Computed values

According to PBE+rVV10L, a sheet of NbMoSe4 (space group Pmma) (4 layers) (remark: doubtful: the cell may not be fully relaxed) has an E_vac − EF of 5.61 eV. In the lab, NbN (P63/mmc) shows a = 2.968, c = 5.535 Å (δ', anti-NiAs type, nominal formula, NbNx). According to PBEsol, δ′-niobium mononitride has a lattice constant a of 2.957 Å and a c lattice constant of 5.506 Å. At the revTPSS level, the Ge_P defect in wurtzite aluminium phosphide (space group P6_3mc) (1 out of 18) (remark: doubtful: it includes the strain energy of another functional's geometry) shows an energy of substitution of 2.51 eV. According to HSEsol, ordered Sn0.2Si0.8C (space group P3m1) has a calculated largest spacing between adjacent energy levels near the Fermi level of 1.376 eV and a calculated gap between the highest occupied and lowest unoccupied levels of 1.376 eV. According to PBE, the Cl_S defect (site 3 of 5) in ZrHf3S5Se3 (space group Pm) (1 out of 10) (remark: doubtful) has a total spin moment ms of the cell of 0.000 μ_B and a highest spin moment of any atom of 0.000 μ_B. According to r²SCAN, the (110) HgY surface (space group Pm-3m) (7.8 Å thick) has an average distance from each atom to its closest neighbor of 3.181 Å, a slab thickness d between the centres of the outermost atoms of 5.212 Å and a shortest interatomic distance of 3.164 Å. At the PBEsol level, the (010) surface of HfNiGeSi (space group P21/m) (5.5 Å film) shows an E_vac − EF of 4.46 eV. At the HSE06@PBE level, a 2D sheet of Sn3S4Se2 (space group C2/m) (thickness of 2 layers) shows an EA of 5.03 eV. According to MACE-MPA-0 (machine-learned potential), W2Nb (space group Fmmm) has a mean atomic volume of 16.7 Å³/atom. As measured, the (110) surface of InP (F-43m) has a surface energy of 0.86 J/m² (single crystal, (110) face, indentation bend fracture). According to PET-OMat-S (machine-learned potential), the (110) surface of InP (indium(III) phosphide) (12.6 Å thick) has a γ_surf of 0.58 J/m2. Measurements on C (graphene, P63/mmc) find a work function of 4.31 eV (monolayer, film, 300 K, scanning Kelvin probe microscopy with gold-calibrated tip). According to LDA, a 2D sheet of rhombohedral graphite (carbon) (space group R-3m) (thickness of 2 layers) (remark: doubtful) has an E_vac − EF of 4.52 eV. According to PBEsol, the (001) B31 nickel monosilicide surface (5.5 Å thick) has a γ_surf of 2.06 J/m2. At the PBE level, Sc2ZnN2F2 (space group F-43m) (remark: doubtful) shows an orientationally averaged effective hole mass (harmonic average) of 3.093 m_0. At the PBEsol level, the (111) L12 Co3Ta surface (6.2 Å thick) shows an average distance from each atom to its closest neighbor of 2.487 Å, a slab thickness d between the centres of the outermost atoms of 4.056 Å and a shortest interatomic distance of 2.484 Å. According to LDA, a (110) thin film of GaSb (gallium antimonide) (~9 Å thick) has a calculated band-gap energy of 0.44 eV. At the PBE level, the (110) ordered Hf0.5Zr0.5N surface (space group P4/mmm) (11.4 Å thick) shows an average distance from each atom to its closest neighbor of 2.238 Å, a slab thickness d between the centres of the outermost atoms of 9.342 Å and a shortest interatomic distance of 2.162 Å. According to PBEsol, the (11-20) ordered In0.5Al0.5Sb surface (space group R3m) (6.7 Å thick) has an ionisation energy of 4.79 eV. At the SevenNet-0 (machine-learned potential) level, NiFe5 (space group Cmmm) (remark: without LO-TO splitting) shows a highest optical phonon frequency at Γ of 271 cm⁻¹. At the vdW-DF-cx level, the Mo_Nb defect (site 2 of 2) in Nb2YLaO8 (space group C2) (1 out of 4) shows a total spin moment ms of the cell of 1 μ_B and a highest spin moment of any atom of 0.695 μ_B. At the PBE level, the (11-20) surface of InBP2 (space group P3m1) (7.3 Å film) shows an EA of 4.24 eV. At the PBE level, the (010) surface of Ru2PAs (space group Pmc21) (19.4 Å film) shows an E_vac − EF of 4.18 eV. At the r²SCAN level, AgSbTeSe (space group I-4m2) (remark: doubtful: the cell and its end members may not have kept one structure) shows a formation energy referenced to the P4/mmm phases of AgSbTe2 and AgSbSe2 of 18.41 meV per atom. At the PBE level, the neutral V_N defect (next to 6 Ta) in ordered Ta0.5Nb0.5N (space group P-6m2) (32-atom supercell, elemental reference states) shows a formation enthalpy of 4.62 eV. According to PBE, a (001) thin film of Al2CuMg (~7 Å thick, outermost Al replaced by Tl) has a calculated band-gap energy of 0.00 eV.